Within DFT (PBE), Ge1 Pd1 Pt5 Si5 [P4mm] is found to have a DOS near EF (about ±0.4 eV) of 0.173 states/eV per atom. β-GaSe [P63/mmc] was studied in PBE0@PBE, where its calculated lowest direct band-gap energy E_dir equals 2.300 eV. When it is measured, the smallest direct gap is 1.97 eV (powder, diffuse reflectance). Within DFT (PBEsol), Cd substituting for Bi (site 2 of 2) in a sheet of GeBi2Te4 (1 in 8) is found to have a substitution energy E_sub of 0.1 eV. F_O (site 1 of 2) in ordered Sn0.5Si0.5O2 [C2221] (sublattice concentration 1/16) was studied in HSE06 hybrid DFT (remark: doubtful), where its calculated largest eigenvalue gap in the neighborhood of the Fermi level equals 1.855 eV. Al4 P2 S3 [P-6m2] was studied in DFT (PBE), where its softest optical mode frequency at q = 0 (negative if unstable) equals 34.62 cm^-1. N_C (next to 5 Hf and 1 Ti) in C3 Hf2 Ti1 [I4/mmm] (sublattice concentration 1/15) was studied in rev-vdW-DF2, where its DOS near EF (about ±0.4 eV) equals 0.159 states/eV per atom. Within r2SCAN meta-GGA, the (10-10) wurtzite silicon carbide surface (film thickness: 5.4 Å, termination: H) is found to have a valence band maximum below the vacuum level of 5.3 eV. Within MACE-MPA-0 (machine-learned potential), neutral Ba_i in Ba2 O6 Sn1 Zr1 [P4/mmm] (30-atom supercell, referenced to the pure elements) is found to have an E_f of 7.3 eV. Within PBE+D3(BJ), a sheet of 1T-titanium diselenide [P-3m1] (2-layer-thick film) is found to have a cleavage energy of 0.6 J m⁻². Within PBE0@PBE, a sheet of Bi1 Sb1 Te3 [P21/m] (2-layer-thick film) is found to have a calculated lowest direct band-gap energy E_dir of 1.235 eV. Within r2SCAN meta-GGA, a neutral Te vacancy (site 2 of 2) in WMoS3Te [P3m1] (36-atom cell, from the pure elements) (remark: doubtful: it includes the strain energy of another functional's geometry) is found to have an E_f of 1.0 eV. Within PET-OMat-S (machine-learned potential), In_Si in C40 tungsten disilicide (sublattice concentration 1/18) is found to have a substitution energy E_sub of 2.1 eV.